Simulation summary

Sc2InGaO6 (P-3m1), -1.5% uniaxial strain along [11-20]
functional: PET-MAD-S 1.6 (machine-learned potential)
atomic volume: 12.1 Å³/atom

Bi2TiWO8 (C2), -1.2% uniaxial strain along [010]
functional: DFT (PBE)
atomic volume: 13.2 Å³/atom

AlB3N4 (Pmm2, #25), at 3 GPa
functional: PET-OMAD-S+D3(BJ) (machine-learned potential)
atomic volume: 9.4 Å³/atom

TiSnS2Se2 (P3m1, #156)
functional: PET-OMat-S+D3(BJ) (machine-learned potential)
atomic volume: 22.2 Å³/atom

MnFeTiO5 (Cm)
functional: DFT (PBEsol)
atomic volume: 11.1 Å³/atom

WC-type TaN, -1.5% biaxial strain in the (0001) plane
functional: SCAN
atomic volume: 10.4 Å³/atom
measured: unstrained TaN (P-6m2): volume = 10.78 Å³/atom (diffraction)

GeSiO4 (I-4, #82)
functional: DFT (PBEsol)
atomic volume: 15.5 Å³/atom

ZrS2 (P-3m1, #164), -0.75% biaxial strain in the (0001) plane
functional: PET-OMat-S+D3(BJ) (machine-learned potential)
atomic volume: 21.6 Å³/atom

WMo (P2/m, #10), +3% biaxial strain in the (001) plane
functional: DFT (PBEsol)
atomic volume: 16.1 Å³/atom

CuAl3 (C2/m, #12)
functional: r2SCAN+D4
atomic volume: 14.5 Å³/atom

HfPtCl6 (P312, #149), at 3 GPa
functional: PBE+D3(BJ)
atomic volume: 21.1 Å³/atom

BaSrPb2O6 (Pmma, #51), Pmma order with 67% unlike pairs
functional: DFT-LDA
atomic volume: 15.2 Å³/atom